Simulation summary

cubic Cu3Pt in Pm-3m, No. 221
functional: PET-OMAD-S (machine-learned potential)
formation energy: -0.13 eV/atom
experiment: formation enthalpy -43.2 kJ/mol

trigonal AlAs2Ga2P in P3m1, No. 156
functional: SCAN
electron effective mass: 0.08 m_e

CaPb4Se3S2 in Cm
functional: HSE06 hybrid DFT
theoretical band gap: 1.48 eV

BHf2Se MAX phase, on the lattice of Hf2CSe
functional: r2SCAN meta-GGA
density of states within about 0.2 eV of the Fermi level: 0.371 states/eV per atom

LaYV2O8 in I-4m2
functional: r2SCAN meta-GGA
density: 4.445 g/cm³
mean distance to the nearest neighbour: 1.823 Å
lattice constant a: 7.303 Å
lattice constant c: 6.413 Å
mean distance from La to its 8 nearest neighbours: 2.478 Å
mean distance from Y to its 8 nearest neighbours: 2.406 Å

tetragonal Si7Sn3 in I-4m2, No. 119, -3% uniaxial strain along [110]
functional: DFT (PBEsol)
energy relative to the unstrained cell: 5.275 meV/atom
uniaxial stress, positive in tension: -2.061 GPa

trigonal Ba2H6Zn in P-3m1, No. 164, +1.2% biaxial strain in the (0001) plane
functional: r²SCAN+D4
theoretical band gap: 1.93 eV

orthorhombic O8PtSn3 in Immm, No. 71
functional: PET-OMAD-S (machine-learned potential)
highest zone-centre vibration of the computed cell: 739.4 cm⁻¹
energy of mixing from PtO2 and SnO2 in the Pnnm structure: 25.06 meV/atom

triclinic Ba2S3Se5Sr2Ti2 in P1, No. 1
functional: DFT (PBEsol)
remark: doubtful
hole mass (harmonic mean over directions): 1.342 m_e

monoclinic Bi3La3SeTe2Y3 in Cm, No. 8, at 4 GPa
functional: DFT-LDA
density of states within about 0.4 eV of the Fermi level: 0.468 states/eV per atom

orthorhombic AuCa2Ni2 in Immm, No. 71, on the lattice of Ca2RhNi2
functional: AM05
density of states within about 0.2 eV of the Fermi level: 0.564 states/eV per atom

orthorhombic AlNbO6Sn2 in Pmm2, No. 25
functional: DFT (PBEsol)
remark: doubtful: it relaxed to a cell whose proportions differ from the given one's by over 8%
electron effective mass: 0.92 m_e